When AlTiO3 in R32, #155 is calculated with r²SCAN, the formation energy per atom is -3.16 eV per atom. We ran r2SCAN+U on Li2MnCrO4 in C2/c, #15 and found that its formation energy per atom is -2.28 eV per atom. When ThAl in Cmcm is calculated with r²SCAN, the formation energy per atom is -0.36 eV per atom. When Ca3Fe2Si3O12 (Ia-3d) is measured, the formation enthalpy is -5771 kJ/mol (andradite, 298 K). When andradite (Ca3Fe2Si3O12) is calculated with r²SCAN, the formation energy per atom is -2.89 eV per atom. We ran r2SCAN+rVV10 on NaLiFe2Te4 in I-42m, #121 and found that its formation energy per atom is -0.37 eV per atom. When GdHfOs2 in Fm-3m, #225 is calculated with r²SCAN, the formation energy per atom is -0.28 eV per atom. When GeVF6 in R-3, #148 is calculated with r2SCAN+U, the formation energy per atom is -2.83 eV per atom. We ran r2SCAN+rVV10 on SrEu(CO3)2 in Pm, #6 and found that its formation energy per atom is -2.46 eV per atom. We ran r2SCAN+rVV10 on CsMnVSe3 in Cmcm, #63 and found that its formation energy per atom is -1.12 eV per atom. When AgSnP2Se6 in C2, #5 is calculated with optB86b-vdW, the formation energy per atom is -0.14 eV per atom. Experiment gives CsICl2 (R-3m) a formation enthalpy of -511 kJ/mol (powder, reaction calorimetry with aqueous silver nitrate). When CsICl2 in Pbcn is calculated with r2SCAN+rVV10, the formation energy per atom is -1.36 eV per atom. When elpasolite Cs2NaTlF6 in Fm-3m is calculated with GGA-PBE, the formation energy per atom is -2.45 eV per atom. We ran r2SCAN+U on Mn2TiVO6 in P1 and found that its formation energy per atom is -2.58 eV per atom. When VMnGe in P-62m, #189 is calculated with r²SCAN, the formation energy per atom is -0.27 eV per atom. When Tl3TaO4 in Pmn21, #31 is calculated with HSE, the formation energy per atom is -1.62 eV per atom. When Sr3Nb4O12 in P4/mmm, #123 is calculated with r²SCAN, the formation energy per atom is -3.11 eV per atom.